Computed values

With PBE+U, we obtain for PbCr2Nb2O9 (space group Cmc2_1) a formation energy of -2.48 eV/atom.

Calculations on NiSnV2O8 (space group C2/m) with PET-OMat-S (machine-learned potential) yield a bulk modulus of 77 GPa.

Calculations on CuSnO2 (space group P4mm) with rVV10 (remark: doubtful) yield a density of states within about 0.2 eV of the Fermi level of 0.357 states/eV per atom.

With PBEsol, we obtain for GeSiO4 (space group P2_1) (uniaxial strain ε = -1.5% along [100]) a theoretical band gap of 4.14 eV.

With r2SCAN, we obtain for GaAl4Sb5 (space group Cm) a hole mass (harmonic mean over directions) of 0.177 m_e.

With LDA, we obtain for orthorhombic BaF2 (space group Pnma) a hole mass (harmonic mean over directions) of 2.304 m_e.

With LDA, we obtain for body-centered cubic V a volume of 12.6 Å³/atom. As measured, V (Im-3m) has a volume of 13.86 Å³/atom (diffraction).

Calculations on Ag7Cd (space group Cmmm) (-1% biaxial strain in the (010) plane) with GFN1-xTB (tight binding) yield a volume of 18.7 Å³/atom.

Calculations on MgFBr (space group P6_3/mmc) (uniaxial strain ε = +2.4% along [1-100]) with HSE06 yield a theoretical band gap of 5.15 eV.

Calculations on Ta3NbO10 (space group Cm) (biaxially strained by -1.5% in the (100) plane) with PBEsol yield a lattice constant a of 7.718 Å, a lattice constant b of 7.608 Å, a lattice constant c of 6.685 Å, a density of 6.926 g/cm³, a mean distance to the nearest neighbour of 1.910 Å and a shortest distance from Nb to its first shell of neighbours of 1.871 Å.

With EAM (force field), we obtain for Fe2CoPd (space group R3m) a lowest optical phonon at the zone centre (negative if imaginary) of 72.92 cm⁻¹.

With PBEsol, we obtain for AgNiPBr (space group R3m) (remark: without LO-TO splitting) a highest zone-center phonon of 426 cm-1.